Simulation summary

crystal, symmetry, method, volume [Å³/atom], experiment
Ag2 Se3 Si1, "Cm, No. 8", PET-MAD-S 1.6 (machine-learned potential), 24.5, -
Al1 Co2 Mg1, "I4/mmm, No. 139", GGA-PBEsol, 12.1, -
ordered Ta₂Te₂.₅Se₀.₅, "Pm, No. 6", GGA-PBEsol, 22.8, -
Zr2TiO4, Fmmm, r²SCAN, 11.7, -
Al2 Ga1 Mn1, "I4/mmm, No. 139", r²SCAN, 14.3, -
Cd4 Fe1 O1 Se1 Te3, "P1, No. 1", SevenNet-l3i5 (machine-learned potential), 28.7, -
Ba3V2O8, R-3m, HSE, 15.9, volume 15.88 Å³/atom (diffraction)
Cu2 In1 Y2, "C2/m, No. 12", r²SCAN, 21.4, -
CsRbPtC2, P3m1, HSE, 28.2, -
Al3 Co1, "P6₃/mmc, No. 194", GGA-PBEsol, 13.8, -
Bi1 P1 S2 Y2, "P-4m2, No. 115", PET-OMat-S (machine-learned potential), 22.4, -
Au1 Cs1 P1 Rb1, "Ama2, No. 40", r²SCAN, 33.4, -
FeCu4Se3S, Cm, r²SCAN, 18.5, -
ordered BeZnS₀.₅Te₁.₅, "Pmm2, No. 25", MACE-MPA-0 (machine-learned potential), 23.9, -
Au2 Sn3, "R-3c, No. 167", r²SCAN, 24.9, -
Ca1 In1 O4 Sc1, "Cmc2₁, No. 36", r²SCAN, 12.3, -